Calculated properties

Crystal & Space group & Case & experimental value & Theory & Remark & Result \\
\hline
GeSi3 & P3m1 & - & Si0.75Ge0.25 (diamond-type random alloy, Fd-3m): highest zone-centre phonon 502 cm⁻¹ (film, 300 K, Raman scattering) & SevenNet-0 (machine-learned potential) & without LO-TO splitting & highest optical phonon frequency at Γ 392 cm⁻¹ \\
cinnabar-type cadmium telluride & - & - & - & PBE & - & E − E_rocksalt -41.35 meV per atom \\
ordered Ga0.25Al0.75 & Cmmm, no. 65 & - & - & WC & - & DOS near EF (about ±0.2 eV) 0.389 states/eV per atom; isotropic shear modulus μ (Hill approximation) 22.11 GPa; VRH Young's modulus 60.44 GPa; νH 0.367; polycrystalline longitudinal elastic wave velocity vl 5.253 km s⁻¹; aggregate shear-wave velocity VS 2.410 km s⁻¹ \\
ScTeCl & - & two-dimensional crystal, biaxially strained in plane by +3% & - & PBEsol & - & lowest zone-center optical phonon frequency (negative if imaginary) 121.5 cm⁻¹ \\